Simulation summary

KSrCO3F (P-6m2), biaxial ε_∥ = +2%, (0001) plane
functional: PBE
lattice constant a: 5.434 Å
lattice constant c: 4.732 Å
D_calc: 2.823 g/cm³
average distance from each atom to its closest neighbor: 1.849 Å
shortest bond length from Sr to its first coordination sphere: 2.366 Å
first-shell Sr bond distance (max.): 2.730 Å
lab value: unstrained KSrCO3F (P-6m2): a = 5.26, c = 4.696 Å

MoSTe, 2D sheet
functional: PBEsol
lattice constant a: 3.317 Å
average distance from each atom to its closest neighbor: 2.508 Å
thickness between the outermost atoms: 3.370 Å

ordered BiSbSe0.5Te2.5, 2D sheet, uniaxial Δa/a_0 = +3%, with a the shortest lattice vector
functional: PBEsol
lattice constant a: 4.368 Å
unit cell dimension b: 7.297 Å
average distance from each atom to its closest neighbor: 3.006 Å
thickness between the outermost atoms: 7.374 Å
shortest bond length from Se to its first coordination sphere: 3.049 Å
first-shell Se bond distance (max.): 3.094 Å

CeNO4 (Cmcm)
functional: PBE
lattice constant a: 5.286 Å
unit cell dimension b: 9.153 Å
lattice constant c: 8.443 Å
D_calc: 3.547 g/cm³
average distance from each atom to its closest neighbor: 1.567 Å
shortest bond length from N to its first coordination sphere: 1.295 Å

MoP (P-6m2)
functional: PBE
lattice constant a: 3.241 Å
lattice constant c: 3.194 Å
D_calc: 7.251 g/cm³
average distance from each atom to its closest neighbor: 2.460 Å
lab value: a = 3.23 Å (hP2), density 7.34 g/cm³ (hexagonal, 298 K)

PbMn3O7 (P2_1/m)
functional: PBE+U
lattice constant a: 6.411 Å
unit cell dimension b: 3.867 Å
lattice constant c: 10.54 Å
cell angle beta (conventional cell): 98.10 degrees

PbMgSeTe (P3m1), at p = 1.5 GPa
functional: PBEsol
lattice constant a: 4.221 Å
lattice constant c: 8.478 Å
D_calc: 5.560 g/cm³
average distance from each atom to its closest neighbor: 2.726 Å
shortest bond length from Pb to its first coordination sphere: 2.983 Å
first-shell Pb bond distance (max.): 3.214 Å

AuAg3 (Cmmm)
functional: LDA
lattice constant a: 5.684 Å
unit cell dimension b: 8.025 Å
lattice constant c: 2.843 Å
D_calc: 13.33 g/cm³
average distance from each atom to its closest neighbor: 2.840 Å